Computed values

PBE+D3 predicts that 21R-SiC (space group R3m, #160) ((11-20) biaxial strain, ε = +1%) has a volume of 10.7 Å³/atom. Experiment gives unstrained SiC (P3m1) a volume of 10.34 Å³/atom (diffraction).

MACE-MPA-0+D3(BJ) (machine-learned potential) gives Mg3ZnO4 (space group Pm-3m, #221) an energy relative to the R3m structure of -70.19 meV/atom.

DFT (PBE) predicts that calcite-type MnCO3 has a largest spin moment on one atom of 4.865 μB. As measured, it has an ordered moment of 5 μB (calcite, for Mn).

rVV10 gives A15 V3Al a density of states within about 0.2 eV of the Fermi level of 1.958 states/eV per atom.

DFT (PBEsol) predicts that CoNiAl2 (space group P4/mmm, #123) (at 3 GPa) has a calculated band gap of 0.00 eV.

DFT (PBE) gives CaF2-type PtAl2 an elastic constant C44 of 44.88 GPa.

PBE+D3(BJ) predicts that Sc2Se3 (space group R-3m) has a volume of 23.3 Å³/atom.

SCAN predicts that ZrTiSi2 (space group Pmmm, #47) has a density of states within about 0.2 eV of the Fermi level of 0.460 states/eV per atom and a mean Fermi velocity of 4.734 10⁵ m/s.

PBE+D3(BJ) predicts that ZrPtS2Se2 (space group P2/m, #10) has a volume of 21.2 Å³/atom.

DFT (PBEsol) gives TaVCN (space group P31m, #157) (+1.5% [11-20] uniaxial strain) a density of states within about 0.4 eV of the Fermi level of 0.610 states/eV per atom, an energy relative to the unstrained cell of 3.333 meV/atom and a uniaxial stress, positive in tension of 7.252 GPa.

PET-OMat-S (machine-learned potential) gives TaWCo4 (space group P-6m2) a volume of 12.3 Å³/atom.

DFT (r2SCAN) predicts that NaBr (space group Pm-3m, #221) has a hole mass (harmonic mean over directions) of 0.995 m_e.